Calculated properties

| Crystal | Symmetry | System | Theory | Remark | Mean atomic volume [Å³/atom] | expt. |
|---|---|---|---|---|---|---|
| Y₂Ir₂In | Immm, No. 71 | - | r2SCAN+D3(BJ) | - | 21.2 | - |
| Ga₂Al₅As₅P₂ | R3m, No. 160 | - | r2SCAN | - | 22.1 | - |
| Hf₂RuSi₂ | Immm, No. 71 | - | SevenNet-0 (machine-learned potential) | - | 16.5 | - |
| Mo₃WN₄ | P6̄m2, No. 187 | -1.6% uniaxial strain along [11-20] | PET-OMat-S (machine-learned potential) | - | 10.1 | - |
| C₃H₁₂GaN | R3m, No. 160 | - | r2SCAN+D3(BJ) | - | 9.2 | volume = 9.78 Å³/atom (150 K, diffraction) |
| carbon dioxide (CO₂) | R3̄c, No. 167 | at 3 GPa | r2SCAN+D3(BJ) | - | 11.7 | CO2 (Pa-3) at ambient pressure: volume = 14.82 Å³/atom (150 K, diffraction) |
| Mo6B3C | Amm2 | -0.5% biaxial strain in the (001) plane | r2SCAN | - | 11.2 | - |
| L12 NbRh₃ | - | - | AM05 | - | 14.2 | volume = 14.34 Å³/atom (diffraction) |
| zinc oxide (ZnO) | I4/m, No. 87 | - | PBEsol | - | 14.0 | ZnO (P63mc): volume = 11.90 Å³/atom (293 K, diffraction) |
| Fe₃InAl₂ | P4/mmm, No. 123 | - | LDA | doubtful: it relaxed to a cell whose proportions differ from the given one's by over 8% | 12.3 | - |
| CsZn₂BO₃Cl₂ | R32, No. 155 | - | HSE06 | - | 23.4 | - |
| TiMo₂V | F4̄3m, No. 216 | - | OFR2 | - | 14.9 | - |
| Ti₂CuAl₉ | P3̄m1, No. 164 | - | r2SCAN+SOC | - | 15.3 | - |
| CaHN | I4mm, No. 107 | - | PET-OMAD-S (machine-learned potential) | - | 11.4 | - |
| LaPdGeP | P4/nmm, No. 129 | - | PBEsol | - | 20.7 | - |
| LaCuAl2Ga | I4mm | - | PBEsol | - | 18.9 | - |